Computed values

Calculations on YNiGa (space group No. 187) with rSCAN yield an electronic density of states near the Fermi level (within about 0.2 eV) of 0.730 states/eV per atom and an average band velocity magnitude at E_F of 4.766 10⁵ m/s.
With HSE06, we obtain for Zr4InN2S (space group P-6m2) an electronic density of states near the Fermi level (within about 0.2 eV) of 0.342 states/eV per atom.
With mBEEF, we obtain for SnPbGe2Te6 (space group No. 149) an electronic density of states near the Fermi level (within about 0.2 eV) of 0.282 states/eV per atom.
With OFR2, we obtain for AgNiP (space group No. 129) an electronic density of states near the Fermi level (within about 0.2 eV) of 0.713 states/eV per atom.
With PBEsol, we obtain for Ba2In3Sn (space group No. 8) (at the lattice parameters of Sr2In3Sn) an electronic density of states near the Fermi level (within about 0.2 eV) of 0.468 states/eV per atom, a free-carrier plasma energy averaged over all directions of 2.543 eV and a ρ_0λ averaged over transport directions of 33.58 10⁻¹⁶ Ω m².
Calculations on A15 V3Sn (space group Pm-3n) (-1.5% uniaxial strain along [110], other dimensions held) with PBEsol yield an electronic density of states near the Fermi level (within about 0.2 eV) of 1.564 states/eV per atom, a strain energy per atom of 2.015 meV/atom and a uniaxial stress (+ tensile, − compressive) of -2.998 GPa.
Calculations on Zr2Au3In2 (space group No. 166) with PBEsol yield an electronic density of states near the Fermi level (within about 0.2 eV) of 0.653 states/eV per atom, an arithmetic mean of the Voigt and Reuss shear moduli of 17.13 GPa, an isotropic Young's modulus in the Voigt–Reuss–Hill (VRH) scheme of 48.92 GPa, a stiffness matrix element C11 of 160.7 GPa, a stiffness matrix element C12 of 107.9 GPa and a stiffness matrix element C13 of 91.89 GPa.
Calculations on ZrCuAg (space group P4/nmm) with vdW-DF yield an electronic density of states near the Fermi level (within about 0.2 eV) of 0.504 states/eV per atom.
With HSE06, we obtain for MnFeNiGa (space group No. 216) an electronic density of states near the Fermi level (within about 0.2 eV) of 0.859 states/eV per atom, a spin polarization P close to the Fermi level of -70.45 % and a highest spin moment of any atom of 4.018 μ_B.
With r²SCAN, we obtain for Ti3Pt2PdCu2Al (space group No. 38) an electronic density of states near the Fermi level (within about 0.2 eV) of 0.860 states/eV per atom.
Calculations on CaMn2Sb2 (space group P21/m) with PBEsol yield an electronic density of states near the Fermi level (within about 0.2 eV) of 0.740 states/eV per atom, a spin polarization P close to the Fermi level of -10.95 %, an arithmetic mean of the Voigt and Reuss shear moduli of 31.54 GPa, an isotropic Young's modulus in the Voigt–Reuss–Hill (VRH) scheme of 79.65 GPa, a highest spin moment of any atom of 2.547 μ_B and a Hill-averaged Poisson ratio of 0.263. Experimentally, CaMn2Sb2 (trigonal CaAl2Si2-type, P-3m1) has an ordered moment of 2.8 μB (for Mn, neutron diffraction).
With WC, we obtain for Y3ScC2Se2 (space group P3m1) an electronic density of states near the Fermi level (within about 0.2 eV) of 0.068 states/eV per atom.
Calculations on CaCoAlSi2 (space group No. 119) with r²SCAN yield an electronic density of states near the Fermi level (within about 0.2 eV) of 0.514 states/eV per atom.
With r2SCAN+SOC, we obtain for hcp Cd (space group P63/mmc) an electronic density of states near the Fermi level (within about 0.2 eV) of 0.201 states/eV per atom and an average band velocity magnitude at E_F of 14.93 10⁵ m/s.
With LDA, we obtain for MoOBr2I2 (space group C2/m) (+0.75% biaxial strain in the (001) plane) an electronic density of states near the Fermi level (within about 0.2 eV) of 0.257 states/eV per atom, a strain energy per atom of 1.366 meV/atom and a direction-averaged in-plane stress σ_ip (positive for tension) of 1.151 GPa.
Calculations on Al2Si (space group No. 164) with BEEF-vdW yield an electronic density of states near the Fermi level (within about 0.2 eV) of 0.347 states/eV per atom and an average band velocity magnitude at E_F of 10.26 10⁵ m/s.